HSE06 predicts that K2LiScI2Br4 (I4/m) (-1.5% biaxial strain in the (110) plane) has a calculated smallest valence-to-conduction band gap at the same k-point of 4.094 eV.
PBEsol predicts that AuCuGa2O4 (P-6m2) has a calculated smallest valence-to-conduction band gap at the same k-point of 1.367 eV.
DD-RSH-CAM predicts that ZnSnF₆ (R-3) ((0001)-plane biaxial strain: +1.5%) has a calculated smallest valence-to-conduction band gap at the same k-point of 10.77 eV.
B1WC predicts that RbNaMg₂Sb₂ (P4mm) has a calculated smallest valence-to-conduction band gap at the same k-point of 1.685 eV.
HSE06 predicts that LiSi₂As₃ (Imm2) has a calculated smallest valence-to-conduction band gap at the same k-point of 0.682 eV, a G_VRH of 32.32 GPa, a VRH-averaged elastic modulus E of 81.78 GPa, a ν (Hill average) of 0.265, an aggregate compressional wave velocity VP of 5.216 km s⁻¹ and a shear sound speed (polycrystalline) of 2.949 km s⁻¹.
rVV10 gives InAlO₂ (Cm) a calculated smallest valence-to-conduction band gap at the same k-point of 0.630 eV.
HSE06 predicts that Ca₄SSe₃ (Cmmm) ((001)-plane biaxial strain: -3.6%) has a calculated smallest valence-to-conduction band gap at the same k-point of 2.765 eV.
HSE06 gives Rb₂K₃AuO₂Te (Pmm2) a calculated smallest valence-to-conduction band gap at the same k-point of 2.537 eV and a hole effective mass (harmonic mean over directions) of 1.763 m_e.
As measured, Y2O3 (Ia-3) has a band gap of 5.6 eV (approximate). DD-RSH-CAM predicts that monoclinic Y₂O₃ (C2/m) has a calculated smallest valence-to-conduction band gap at the same k-point of 7.281 eV.
WC gives Li2BaSiS4 (I-42m) a calculated smallest valence-to-conduction band gap at the same k-point of 2.584 eV.
HSE06 predicts that NaO (P6₃/mmc) has a calculated smallest valence-to-conduction band gap at the same k-point of 3.899 eV.
As measured, Ba2In2O5 (Ima2) has an optical gap of 2.94 eV (at an unstated temperature, by diffuse reflectance spectroscopy, on a polycrystal). PBEsol predicts that Ba₂In₂O₅ (P2₁/c) (lattice parameters set to Ba₂Bi₂O₅ values) has a calculated smallest valence-to-conduction band gap at the same k-point of 0.948 eV.
PBEsol predicts that zinc blende BeS has a calculated smallest valence-to-conduction band gap at the same k-point of 5.548 eV.
HSE06 gives LaCuO₂ (P6₃/mmc) a calculated smallest valence-to-conduction band gap at the same k-point of 4.000 eV.
HSE06 predicts that Zn₅OSe₄ (I-4m2) has a calculated smallest valence-to-conduction band gap at the same k-point of 1.961 eV.
HSE06 gives Ca₂NI (P6₃/mmc) a calculated smallest valence-to-conduction band gap at the same k-point of 3.463 eV.
r2SCAN predicts that Al₃NP₂ (P-4m2) (+3% uniaxial deformation along [001]) has a calculated smallest valence-to-conduction band gap at the same k-point of 0.567 eV.
WC gives Ti₂Ni₂GeSi (R3m) a calculated smallest valence-to-conduction band gap at the same k-point of 1.073 eV.
PBEsol predicts that MgSiF6 (Fm-3m) has a calculated smallest valence-to-conduction band gap at the same k-point of 7.461 eV.
r2SCAN predicts that AsCl2Br (P1) (at 2 GPa) has a calculated smallest valence-to-conduction band gap at the same k-point of 2.582 eV.
DD-RSH-CAM predicts that cubic antiperovskite Li₃SeF has a calculated smallest valence-to-conduction band gap at the same k-point of 6.045 eV.
Measurements on unstrained CdSe (P63mc) find a band gap of 1.74 eV (300 K). HSE06 predicts that wurtzite CdSe (P63mc) (+1% biaxial strain in the (10-10) plane) has a calculated smallest valence-to-conduction band gap at the same k-point of 1.454 eV, an energy difference ΔE with respect to the unstrained lattice of 1.300 meV atom⁻¹ and a mean biaxial stress (tension positive) of 0.717 GPa.
Measurements on unstrained CdTe (cubic, F-43m) find a band gap of 1.45 eV. TASK gives zinc-blende CdTe (F-43m) (-1.6% uniaxial strain along [110]) a calculated smallest valence-to-conduction band gap at the same k-point of 1.853 eV.
HSE06 predicts that Sr₂Sc₂O₅ (C2/m) (P = 10 GPa) has a calculated smallest valence-to-conduction band gap at the same k-point of 5.065 eV.